Computed values

r2SCAN+rVV10 gives a tetragonal TlInSe2(211)/rock-salt MgO(100) stack an ideal work of separation (W_sep) of 0.509 J/m2, a d_min (film–substrate) of 2.22 Å and an interface dipole of 1.08 eV.
r2SCAN+rVV10 gives a hexagonal Mg(0001)/trigonal Ta2C(0001) stack, coincidence cell 2 an ideal work of separation (W_sep) of 3.05 J/m2, a d_min (film–substrate) of 2.95 Å and a contact potential difference Φ(film) − Φ(substrate) of -1.19 eV.
r2SCAN with HSE06 band edges predicts that Hf on InGaAs2(110) (remark: this method failed a lab check: a barrier's change between two contacts on one III–V crystal; this method failed a lab check: a barrier's change between two nitrides or other such compounds on Si or Ge) has an E_c − E_F at the interface of -0.101 eV and an E_F − E_v at the interface of 0.620 eV.
r2SCAN predicts that La8PbGe5 [I-4] has an energy released on reaction with solid magnesium of 0.07 eV per Mg atom and a weight gain in the first step of magnesium uptake of 18.1 %.
r2SCAN+rVV10 gives Fm-3m TiN(100) on P63mc CdS(10-10) (remark: this method failed a lab check: work of separation) an ideal work of separation (W_sep) of 0.674 J/m2.
r2SCAN+rVV10 predicts that an orthorhombic Rh2O3(100)/kesterite Cu2ZnSnS4(100) stack, coincidence cell 2 has an ideal work of separation (W_sep) of 1.46 J/m2, a d_min (film–substrate) of 1.93 Å and an interface dipole of 0.0387 eV.
r2SCAN gives LiSnSe2 [P-1] a computed band gap of 1.50 eV.
r2SCAN+rVV10 gives a cubic YB6(110)/orthorhombic BaTiO3(010) stack (remark: this method failed a lab check: work of separation) an ideal work of separation (W_sep) of 2.00 J/m2.
r2SCAN+rVV10 predicts that a tetragonal Mo5Si3(100)/marcasite-type CuSe2(010) stack has an ideal work of separation (W_sep) of 2.81 J/m2, a d_min (film–substrate) of 2.29 Å and a contact potential difference Φ(film) − Φ(substrate) of -0.915 eV.
r2SCAN+rVV10 with HSE06 band edges gives P21/c La2SiO5(100) on P63mc MgTe(10-10) a barrier height for holes going from the film to the substrate of -2.66 eV and a barrier height for electrons going from the substrate to the film of 0.465 eV.
r2SCAN+rVV10 gives a fcc Cu(111)/rhombohedral NiS(11-20) stack an ideal work of separation (W_sep) of 1.98 J/m2 and a d_min (film–substrate) of 2.29 Å.
r2SCAN+rVV10 with HSE06 band edges predicts that the rhombohedral Tl2O(0001)/cubic TbNiSb(110) interface (remark: 4f levels left out) has a barrier height for holes going from the film to the substrate of -1.09 eV and a barrier height for electrons going from the substrate to the film of -0.573 eV.
r2SCAN+rVV10 with HSE06 band edges gives F-43m CuI(110) on P4mm BaTiO3(100) a barrier height for holes going from the film to the substrate of 2.72 eV and a barrier height for electrons going from the substrate to the film of 2.00 eV.
r2SCAN with HSE06 band edges predicts that the Co3Ni/a-HfO2 interface (remark: a learned potential made the glass; doubtful) has an E_F − E_v at the interface of 3.56 eV.
r2SCAN+rVV10 predicts that Im-3m Li(110) on I4/mcm Nb5Ge3(110), fit 4 has an ideal work of separation (W_sep) of 2.21 J/m2, a d_min (film–substrate) of 2.43 Å and a contact potential difference Φ(film) − Φ(substrate) of -1.41 eV.
r2SCAN+rVV10 predicts that Pm-3m RuAl(110) on F-43m VFeSb(110), fit 2 (remark: this method failed a lab check: work of separation) has an ideal work of separation (W_sep) of 3.98 J/m2.
r2SCAN+rVV10 gives Pm-3m HoMg(100) on Pmc21 AlGaN2(010) [wurtzite (10-10)], fit 4 a d_min (film–substrate) of 2.17 Å and an interface dipole of -1.26 eV.
r2SCAN+rVV10 gives a delafossite PtCoO2(0001)/orthorhombic BaTiO3(100) stack, coincidence cell 2 (remark: this method failed a lab check: work of separation) an ideal work of separation (W_sep) of 2.89 J/m2.
r2SCAN+rVV10 predicts that a cubic Fe(110)/rhombohedral GeTe(11-20) stack (remark: this method failed a lab check: work of separation) has an ideal work of separation (W_sep) of 2.27 J/m2.
As measured, Pb2O3 (P21/c) has a volume of 15.28 Å³/atom (diffraction). r2SCAN predicts that lead sesquioxide [P21/c] has a cell volume per atom of 15.6 A^3/atom.
HSE06+SOC gives the In0.5Ga0.5As0.3125P0.6875/Ga0.75In0.25As heterojunction, pseudomorphic on In0.25Al0.75As(001) a barrier height for electrons going from the first layer to the second layer of -0.280 eV, a barrier height for holes going from the first layer to the second layer of -0.267 eV, a computed E_g(first layer) of 1.41 eV and a computed E_g(second layer) of 0.860 eV.
r2SCAN+rVV10 with HSE06 band edges predicts that a BiClTe/GeS heterobilayer has a barrier height for electrons going from the bottom layer to the top layer of -1.33 eV.
r2SCAN+rVV10 predicts that a tetragonal MgF2(100)/cubic GaAs(100) stack has an ideal work of separation (W_sep) of 0.206 J/m2, a d_min (film–substrate) of 2.33 Å and an interface dipole of -0.00658 eV.
r2SCAN+rVV10 gives Imma Zn2SnO4(011) [spinel (111)] on I-42d MgGeP2(100) an ideal work of separation (W_sep) of 2.24 J/m2, a d_min (film–substrate) of 1.63 Å and an interface dipole of 1.37 eV.
r2SCAN+rVV10 gives a tetragonal Ta3B2(100)/cubic Rb2Te(110) stack a d_min (film–substrate) of 2.82 Å and an interface dipole of 2.01 eV.
r2SCAN predicts that Zr3Al [Pm-3m] has a bulk modulus B_0 of 102 GPa.
r2SCAN+rVV10 gives a hexagonal WSe2(0001)/orthorhombic YBO3(100) stack an ideal work of separation (W_sep) of 0.438 J/m2, a d_min (film–substrate) of 2.94 Å and an interface dipole of -0.101 eV.
r2SCAN predicts that Os3Mg on amorphous ZrO2 (remark: a learned potential made the glass; this method failed a lab check: effective work function on HfO₂) has an effective work function of 3.77 eV.
r2SCAN+rVV10 predicts that a tetragonal FePt(101)/rhombohedral GaF3(01-12) stack (remark: this method failed a lab check: work of separation) has an ideal work of separation (W_sep) of 1.09 J/m2.
HSE06 predicts that AsTeSe2 [P1] has a computed band gap of 1.33 eV.
r2SCAN+rVV10 gives the SrF2(111)–TiN(001) interface an interfacial spacing d of 2.12 Å.
r2SCAN+rVV10 gives a hexagonal ZnO(0001)A/cubic BAs(111)B stack an ideal work of separation (W_sep) of 3.50 J/m2, a d_min (film–substrate) of 1.40 Å and an interface dipole of -1.07 eV.